Computed values

CsCl-type RhGa by r²SCAN+rVV10 -> crystal cohesive energy 5.17 eV per atom
rutile MnF2 in P42/mnm by HSE06+D3 (remark: D3 may have made this false) -> static dielectric constant 7.4
NbBr<sub>5</sub> in No. 2 by revPBE+D3 -> cell volume per atom 30.1 Å³ per atom [experimental value: volume = 30.28 Å³/atom (215 K, diffraction)]
cubic SrTiO3 in Pm-3m by rev-vdW-DF2 -> isotropic shear modulus 116 GPa, isotropic Young's modulus 286 GPa, aggregate Poisson's ratio 0.234, elastic stiffness c11 337 GPa, elastic stiffness c12 101 GPa, elastic stiffness c13 101 GPa [experimental value: shear modulus = 117 GPa (perovskite, isotropic aggregate), Young's modulus = 285 GPa, Poisson's ratio = 0.23, C11 = 316 GPa (cubic, single crystal, 298 K, adiabatic), C12 = 102.5 GPa (cubic, single crystal)]
NbFeSb in No. 216 by r²SCAN0 -> heat of formation 0.02 eV per atom
half-Heusler MnNiSb in F-43m by MS2 -> theoretical band-gap energy 0.00 eV [experimental value: band gap = 0 eV (C1_b half-Heusler, metallic, no gap)]
α-Bi<sub>2</sub>Mo<sub>3</sub>O<sub>12</sub> by DFT-PBE (remark: it relaxed far from the starting structure) -> lattice parameter a 7.578 Å, lattice constant b 12.062 Å, c-axis lattice parameter 11.924 Å, β 108.08 deg
zincochromite (ZnCr<sub>2</sub>O<sub>4</sub>), structure relaxed with r2SCAN+D3 by hybrid DFT (HSE06) (remark: on the structure from r²SCAN+D3, of the electrons alone, at long wavelengths) -> refr. index 2.09, Δn 0.000
La4Cu6MnS10 in P-1 by DFT-PBEsol -> lattice parameter a 6.473 Å, lattice constant b 7.217 Å, c-axis lattice parameter 8.703 Å, unit-cell parameter α 83.32 deg, β 74.23 deg, lattice angle γ 89.81 deg
PbF<sub>2</sub> in No. 225, at the r2SCAN geometry by r²SCAN with spin-orbit coupling, by independent particles and with the shift to HSE06's gap -> ion-clamped dielectric constant 3.36 [experimental value: electronic permittivity = 2.9 (fluorite, approximate value)]
Ba<sub>3</sub>V<sub>4</sub>O<sub>13</sub> in No. 15 by revPBE+D3 -> cell volume per atom 17.0 Å³ per atom [experimental value: volume = 16.68 Å³/atom (diffraction)]
CdCl2 in R-3m by r²SCAN-L -> lattice parameter a 3.863 Å, c-axis lattice parameter 17.937 Å [experimental value: a = 3.85, c = 17.46 Å (CdCl2 type)]